Calculated properties

formula & space group & theory & V/N [Å³/atom] & measured \\
\hline
Heusler Co$_{2}$ZnGe & - & MACE-MPA-0 (machine-learned potential) & 11.9 & - \\
anti-CdI2-type Ti2O & P-3m1 & LDA & 11.6 & - \\
MgTe & F-43m & PET-OMat-S (machine-learned potential) & 34.5 & MgTe (P63mc): volume 32.42 Å³/atom (diffraction) \\
Ca$_{2}$SeO & No. 123 & SCAN & 20.6 & - \\
Mn$_{2}$FeCoNi$_{12}$ & No. 139 & PET-OMat-S (machine-learned potential) & 11.1 & - \\
zinc blende gallium(III) nitride & No. 216 & GGA-PBE & 11.8 & GaN (P63mc): volume 11.52 Å³/atom (diffraction) \\
gray arsenic & No. 166 & PBE+D3(BJ) & 20.9 & volume 21.53 Å³/atom (diffraction) \\
WAu7 & Im-3m & r²SCAN & 17.3 & - \\